{"formula": "Mg4Cd3O7", "sg": "R-3m, #166", "xc": "DFT (r2SCAN)", "hole mass (harmonic mean over directions) [m_e]": 1.217}
{"formula": "Ge3SiO8", "sg": "R-3, #148", "case": "+0.8% uniaxial deformation along [1-100]", "xc": "PBE+D3", "hole mass (harmonic mean over directions) [m_e]": 0.790}
{"formula": "rhombohedral BaTiO3", "sg": "R3m, #160", "case": "+1.6% [0001] uniaxial strain, lateral dimensions fixed", "xc": "DFT (PBE)", "remark": "doubtful", "hole mass (harmonic mean over directions) [m_e]": 1.953}
{"formula": "Cd4Mg2S3Se3", "sg": "P3m1, #156", "xc": "DFT (PBEsol)", "hole mass (harmonic mean over directions) [m_e]": 0.390}
{"formula": "GaBN2", "sg": "P-62m, #189", "case": "at 1 GPa", "xc": "GLLB-SC", "remark": "doubtful", "hole mass (harmonic mean over directions) [m_e]": 1.840}
{"formula": "2H-WSe2", "case": "-1% uniaxial deformation along [1-100]", "xc": "optB88-vdW", "hole mass (harmonic mean over directions) [m_e]": 0.829, "lab value": "WSe2 (2H (Bernal-stacked) bilayer, P63/mmc): hole mass = 0.38 m_e (few layers, 2 layers, scanning SET compressibility)"}
{"formula": "Ba2SrTi3O9", "sg": "Amm2", "xc": "PBEsol+U", "remark": "doubtful", "hole mass (harmonic mean over directions) [m_e]": 1.151}
{"formula": "InGaO3", "sg": "P63/mmc, #194", "case": "ε_biax = +1.6% in the (0001) plane, all other strains zero", "xc": "DFT (PBE)", "hole mass (harmonic mean over directions) [m_e]": 1.579, "energy relative to the unstrained cell [meV/atom]": 6.653, "mean in-plane stress, positive in tension [GPa]": 5.719}
{"formula": "Cs3NbO8", "sg": "I-42m", "xc": "DFT (PBEsol)", "remark": "doubtful", "hole mass (harmonic mean over directions) [m_e]": 4.481}
{"formula": "pyrite PtP2", "xc": "DFT (PBE)", "hole mass (harmonic mean over directions) [m_e]": 0.230, "shear modulus (Hill average) [GPa]": 121.7, "Young's modulus (Hill average) [GPa]": 296.6, "elastic constant C11 [GPa]": 399.4, "elastic constant C12 [GPa]": 64.05}
{"formula": "Pb3ZrTi2O9", "sg": "Pm, #6", "case": "ε_biax = +2.25% in the (001) plane, all other strains zero", "xc": "DFT (PBEsol)", "remark": "doubtful", "hole mass (harmonic mean over directions) [m_e]": 0.580}
{"formula": "WMoO6", "sg": "P4212", "xc": "DFT (PBEsol)", "remark": "doubtful", "hole mass (harmonic mean over directions) [m_e]": 1.762}